Simulation summary

| crystal | symmetry | system | theory | remark | result | measured |
|---|---|---|---|---|---|---|
| ordered GeSe<sub>0.5</sub>Te<sub>0.5</sub> | Pmc2<sub>1</sub>, #26 | two-dimensional structure, 1 layer thick | DFT (LDA) | - | ionization potential 4.61 eV | - |
| Cu<sub>3</sub>Sn(10-10) slab | P6<sub>3</sub>/mmc, #194 | film thickness 9.7 Å | DFT (PBEsol) | - | E<sub>vac</sub> − E<sub>F</sub> 4.41 eV | - |
| YHg | Pm-3m | (110) surface, 13.0 Å film | DFT (PBEsol) | - | E<sub>vac</sub> − E<sub>F</sub> 3.65 eV | - |
| Ag<sub>3</sub>AsO<sub>4</sub> | P-43n, #218 | - | DFT (PBE) | - | calculated bandgap 0.00 eV | optical gap 1.55 eV (from a Tauc plot for direct transitions, at an unstated temperature, by diffuse reflectance, on a powder) |
| β-Si<sub>3</sub>N<sub>4</sub> | - | Al substitutional on Si (Al<sub>Si</sub>), 16.7% Al-doped | mBJ | doubtful | total magnetization of the cell 1 μ_B | - |
| BCT-ZnO(1 1 0) slab | - | film thickness 5.9 Å | DFT (r2SCAN) | - | ⟨d<sub>NN</sub>⟩ 1.868 angstrom; film thickness measured between the outermost atomic centers 3.816 angstrom; shortest interatomic distance 1.840 angstrom | - |
| InGa<sub>2</sub>As<sub>3</sub> | Cm, #8 | - | SevenNet-0+D3(BJ) (machine-learned potential) | - | K<sub>0</sub> 58 GPa | - |
| Ta<sub>2</sub>TiMoC<sub>2</sub> | P3m1, #156 | Mn substitutional on Ti (Mn<sub>Ti</sub>), 1-in-4 replacement | DFT (PBEsol) | - | substitution energy 1.27 eV | - |
| SnCSi6 | R3m | Sb substituting for C, 1 in 4 | DFT (LDA) | doubtful: it includes the strain energy of another functional's geometry | substitution energy -1.81 eV | - |
| Y<sub>2</sub>O<sub>3</sub> | Pbcn, #60 | - | MACE-MPA-0 (machine-learned potential) | - | atomic volume 14.5 A^3/atom | Y2O3 (Ia-3): volume 14.81 Å³/atom (diffraction) |
| Ag<sub>2</sub>Cd | Immm, #71 | - | DFT (PBE) | - | ΔH<sub>f</sub> -0.06 eV atom⁻¹ | - |
| Cd<sub>4</sub>H<sub>5</sub>F<sub>3</sub> | P-43m, #215 | - | PBE+D3 | - | harmonic mean of the directional hole effective masses 0.440 m_e | - |
| Sn<sub>2</sub>Pb<sub>2</sub>SSe<sub>2</sub>Te | Pmmm, #47 | - | LAK | doubtful: the cell and its end members may not have kept one structure | energy relative to the composition-weighted average of Pb<sub>4</sub>SSe<sub>2</sub>Te and Sn<sub>4</sub>SSe<sub>2</sub>Te in their Pmmm forms 6.477 meV/atom | - |
| Hf3ZrC2N2 | Pmm2 | O substituting for N (next to 6 Hf), 25% O | DFT (r2SCAN) | - | cell length a 3.253 angstrom; lattice parameter b 4.579 angstrom; cell length c 6.538 angstrom; average of the 6 shortest interatomic distances from the doping site 2.380 angstrom; relative change in mean atomic volume 0.310 % | - |
| antiperovskite Sr3SnO | Pm-3m | Sb substituting for Sn, 1 in 7 | DFT (r2SCAN) | - | calculated energy gap between occupied and unoccupied states 0.000 eV | - |
| Al<sub>2</sub>Ga<sub>4</sub>P<sub>3</sub>As<sub>3</sub> | Cm, #8 | - | SevenNet-0 (machine-learned potential) | - | ΔH<sub>f</sub> -0.45 eV atom⁻¹ | - |
| Ta<sub>2</sub>PdS<sub>6</sub> | C2/m, #12 | - | PBE+D3(BJ) | - | density of states within about 0.2 eV of the Fermi energy 0.144 states/eV per atom | - |
| Zn<sub>2</sub>GaAl<sub>3</sub>O<sub>8</sub> | R-3m, #166 | neutral Zn vacancy (V<sub>Zn</sub>), 28-atom cell, μ<sub>i</sub> = μ<sub>i</sub>(pure element) | PET-OMat-S (machine-learned potential) | - | E<sub>form</sub> 6.15 eV | - |
| W<sub>2</sub>MoN<sub>3</sub> | Pmn2<sub>1</sub>, #31 | - | DFT (PBE) | - | density of states within about 0.4 eV of the Fermi energy 0.544 states/eV per atom | - |
| SnF<sub>2</sub>(1 1 1) slab | Fm-3m, #225 | film thickness 13.4 Å | LAK | doubtful: it includes the strain energy of another functional's geometry | surface formation energy -0.01 J m-2 | - |
| Ta<sub>2</sub>NbIr | Fm-3m, #225 | - | optB86b-vdW | - | density of states within about 0.2 eV of the Fermi energy 0.454 states/eV per atom; avg. Fermi velocity v<sub>F</sub> 3.551 10⁵ m/s | - |
| ordered Cd<sub>0.5</sub>Hg<sub>0.5</sub>Te(11-20) slab | R3m, #160 | film thickness 4.7 Å | hybrid DFT (HSE06) | - | calculated bandgap 2.28 eV | - |
| Ni<sub>2</sub>AuIn<sub>2</sub>(11-20) slab | P3m1, #156 | film thickness 4.3 Å | DFT (PBEsol) | - | ⟨d<sub>NN</sub>⟩ 2.532 angstrom; film thickness measured between the outermost atomic centers 2.858 angstrom; shortest interatomic distance 2.483 angstrom | - |
| C1 Mo1 N1 Ti3 | Imm2, #44 | - | PET-OMat-S (machine-learned potential) | - | lowest optical-branch frequency at the BZ center (negative for an imaginary mode) 144.0 cm-1 | - |
| ZrTaSi<sub>4</sub> | F222, #22 | - | DFT (PBEsol) | - | atomic volume 15.2 A^3/atom | - |
| AuCuSn2 | P-6m2 | (11-20) surface, 6.5 Å film | DFT (PBEsol) | - | E<sub>vac</sub> − E<sub>F</sub> 4.15 eV | - |
| Ni2AlBi | Pmn21 | - | DFT (LDA) | - | cell length a 3.937 angstrom; lattice parameter b 5.981 angstrom; cell length c 5.088 angstrom; ρ 9.795 g/cm3; ⟨d<sub>NN</sub>⟩ 2.465 angstrom; mean bond length at the Bi site for 15-fold coordination 3.054 angstrom | - |
| zinc-blende MgSe(1 1 0) slab | - | film thickness 6.3 Å | DFT (PBEsol) | - | ionization potential 5.96 eV | - |
| Ag(0001) slab | R-3m, #166 | film thickness 7.1 Å | DFT (r2SCAN) | - | surface formation energy 0.88 J m-2 | Ag (Fm-3m): mean surface energy 1.14 J/m² |
| MgZn3O4 | P3m1 | Sn substituting for Zn (site 1 of 6), 4.17% Sn | hybrid DFT (HSE06) | - | calculated largest E<sub>g</sub> near the Fermi energy 1.436 eV; calculated energy gap between occupied and unoccupied states 0.711 eV | Mg0.25Zn0.75O (alloy, wurtzite, P63mc): band gap 3.8 eV (film, 300 K, optical absorption) |
| InAl<sub>5</sub>N<sub>6</sub> | P3m1, #156 | O substitutional on N (O<sub>N</sub>) (site 2 of 6), 16.7% O-doped | DFT (PBEsol) | - | cell length a 3.193 angstrom; cell length c 15.90 angstrom; average of the 4 shortest interatomic distances from the doping site 1.919 angstrom; relative change in mean atomic volume 4.098 % | - |
| Ga<sub>4</sub>AsN<sub>3</sub> | P-43m, #215 | Si substitutional on Ga (Si<sub>Ga</sub>), 1-in-16 replacement | DFT (PBE) | doubtful: it includes the strain energy of another functional's geometry | substitution energy -0.92 eV | - |